rock-salt indium nitride (Fm-3m) | DFT-PBEsol | bulk modulus K 181 GPa; vs expt.: bulk modulus 170 GPa (rocksalt)
cubic ordered InSb0.75P0.25 (P-43m) | DFT-PBE | bulk modulus K 41 GPa
rock-salt aluminum arsenide | MACE-MPA-0 (machine-learned potential) | bulk modulus K 82 GPa; vs expt.: AlAs (F-43m): bulk modulus 78.1 GPa
orthorhombic Ga3PAs2 (Imm2) | r2SCAN+D3(BJ) | bulk modulus K 81 GPa
trigonal KNaGe7 (P3m1) | PET-OMat-S (machine-learned potential) | bulk modulus K 38 GPa
In2Au3Sn2 (C2/m) | PET-OMat-S (machine-learned potential) (remark: doubtful: it relaxed to a cell whose proportions differ from the given one's by over 8%) | bulk modulus K 51 GPa
Sc3Y2N5 (I4/mmm) | PET-OMAD-S (machine-learned potential) | bulk modulus K 179 GPa
tetra-auricupride (AuCu) | DFT-PBE | bulk modulus K 141 GPa; vs expt.: AuCu (alloy, Fm-3m): bulk modulus 163 GPa ((C11+2C12)/3 from measured elastic constants)
monoclinic scandium aluminate (Cm) | MACE-MPA-0+D3(BJ) (machine-learned potential) | bulk modulus K 135 GPa; vs expt.: ScAlO3 (orthorhombic perovskite, Pnma): bulk modulus 232 GPa (298 K)
orthorhombic ordered Ge0.5Si0.5O2 (Cmmm) | rigid-ion Morse (force field) | bulk modulus K 295 GPa
hcp Al (P63/mmc) | CHGNet 0.3.0 (machine-learned potential) | bulk modulus K 56 GPa; vs expt.: Al (Fm-3m): bulk modulus 75.9 GPa (single crystal, from literature single-crystal elastic constants)
MgZnAsI (P3m1) | SevenNet-0 (machine-learned potential) | bulk modulus K 29 GPa
Cs3Bi (Fm-3m), at 2 GPa | DFT (LDA) | bulk modulus K 23 GPa
monoclinic CdBe3Se2Te2 (Pm) | PET-OMAD-S (machine-learned potential) | bulk modulus K 60 GPa
Hf2TiC3 (P-3m1) | SevenNet-l3i5 (machine-learned potential) | bulk modulus K 246 GPa
CsCl-type AuMn | PET-OMat-S (machine-learned potential) (remark: not the ground state) | bulk modulus K 104 GPa
rhombohedral Ta4MoC5 (R-3m) | PET-OMat-S (machine-learned potential) | bulk modulus K 318 GPa
hexagonal titanium nitride (P-6m2) | PET-OMat-S (machine-learned potential) | bulk modulus K 260 GPa; vs expt.: TiN (Fm-3m): bulk modulus 277 GPa
Na3AuO (Pm-3m) | PW91 | bulk modulus K 32 GPa
monoclinic MnZnO2 (Cm) | PET-OMat-S (machine-learned potential) (remark: doubtful) | bulk modulus K 113 GPa
Ag (Fm-3m) | DFT-PBE | bulk modulus K 91 GPa; vs expt.: bulk modulus 103.6 GPa (single crystal, from (C11+2C12)/3, ultrasonic)
hexagonal AlB5P6 (P-6m2) | PET-OMAD-S+D3(BJ) (machine-learned potential) | bulk modulus K 70 GPa
rhombohedral ordered CdS0.5Se0.5 (R-3m) | MACE-MPA-0 (machine-learned potential) | bulk modulus K 64 GPa
HfTi2MoN4 (P3m1) | PET-MAD-S 1.6 (machine-learned potential) | bulk modulus K 247 GPa